Calculated properties

At the LDA level, Bi2RuFeO6 (space group Pmm2) (remark: doubtful) shows a magnetic moment of 0.3 μ_B/atom. At the r2SCAN level, La4CuVO8 (space group Cmmm) shows a magnetic moment of 0.2 μ_B/atom. According to PBE, L12 Ni3Pt (under biaxial strain of +2.25% in the (001) plane, other dimensions fixed) has a magnetic moment of 0.6 μ_B/atom. Experimentally, unstrained Ni3Pt (Cu3Au type, Pm-3m) has a saturation moment per atom of 0.415 μB (0 K, ordered state). At the PBE+U level, Gd2ZnSb2 (space group Ibam) shows a magnetic moment of 0.0 μ_B/atom. According to MS2, ScVNb2O8 (space group C222) has a magnetic moment of 0.2 μ_B/atom. At the PBE level, AuFeOTe (space group Cmme) shows a magnetic moment of 0.0 μ_B/atom. According to LDA, La2TiFeO6 (space group P4/mmm) (remark: doubtful) has a magnetic moment of 0.1 μ_B/atom. According to PBE, Rb2AgCrF6 (space group Fm-3m) (-2% [110] uniaxial strain) has a magnetic moment of 0.3 μ_B/atom. According to LDA, EuCd2As2 (space group P-3m1) has a magnetic moment of 1.4 μ_B/atom. Experimentally, it has a saturation moment per atom of 1.4 μB (trigonal layered, 4 K, magnetometry). According to LDA, FeGeSiO6 (space group P2) has a magnetic moment of 0.4 μ_B/atom. According to PBEsol, Nd2BiO2 (space group I4/mmm) has a magnetic moment of 1.2 μ_B/atom. At the LDA level, MnMoN2 (space group P-6m2) shows a magnetic moment of 0.0 μ_B/atom. According to PBE, Ru3Co2Ni (space group P4/mmm) (in the unit cell of Fe3Co2Ni) has a magnetic moment of 0.5 μ_B/atom. According to PBE, CoPd2Pt (space group P2/m) has a magnetic moment of 0.7 μ_B/atom. At the PBE level, MnPt6Si (space group P4/mmm) (remark: not the ground state) shows a magnetic moment of 0.0 μ_B/atom. At the rSCAN level, MnPtNi6 (space group P4/mmm) (at p = 20 GPa) shows a magnetic moment of 1.0 μ_B/atom. At the PBE level, EuZn2CSe (space group P3m1) (biaxial ε_∥ = -1%, (0001) plane) shows a magnetic moment of 1.4 μ_B/atom. At the r2SCAN level, rhombohedral ferric fluoride (space group R-3c) (remark: not the ground state) shows a magnetic moment of 1.2 μ_B/atom. According to WC, FeCdIn8 (space group C222) (under +5.4% shear between [010] and [100]) has a magnetic moment of 0.2 μ_B/atom. At the PBEsol level, LiFeS2 (space group C2/m) shows a magnetic moment of 0.0 μ_B/atom. According to PBEsol, 1T-VTe2 (space group P-3m1) (on the lattice of PtTe2) has a magnetic moment of 0.5 μ_B/atom. According to PBEsol, Mn4FeNiB4 (space group C2/m) (remark: doubtful) has a magnetic moment of 0.8 μ_B/atom. At the PBE+D3(BJ) level, Cr4SeTe3 (space group P4mm) shows a magnetic moment of 0.2 μ_B/atom. At the r2SCAN level, a 2D form of Cr2Te2P (remark: not the ground state) shows a magnetic moment of 1.1 μ_B/atom. According to LDA, Ca2RhO4 (space group Cmce) has a magnetic moment of 0.0 μ_B/atom. According to PBEsol, Co3InO6 (space group R3) (in the unit cell of Ti3InO6) has a magnetic moment of 0.4 μ_B/atom. At the PBE level, Fe3Co2Al8 (space group I-43m) shows a magnetic moment of 0.4 μ_B/atom. At the PBEsol level, Pt2NiCu3 (space group P-3m1) (+2% biaxial strain in the (0001) plane, other dimensions held) shows a magnetic moment of 0.2 μ_B/atom. At the PBE+U level, Sc2Fe4O9 (space group P21/c) shows a magnetic moment of 0.0 μ_B/atom. According to r2SCAN, LaVBiO6 (space group P-31c) has a magnetic moment of 0.0 μ_B/atom. At the WC level, Fe5ZnO8 (space group F-43m) shows a magnetic moment of 1.0 μ_B/atom. Experiment gives Zn0.5Fe2.5O4 (alloy, spinel, Fd-3m) a saturation moment per atom of 0.829 μB. According to PBEsol, VAsF (space group Cmmm) (remark: not the ground state) has a magnetic moment of 0.4 μ_B/atom.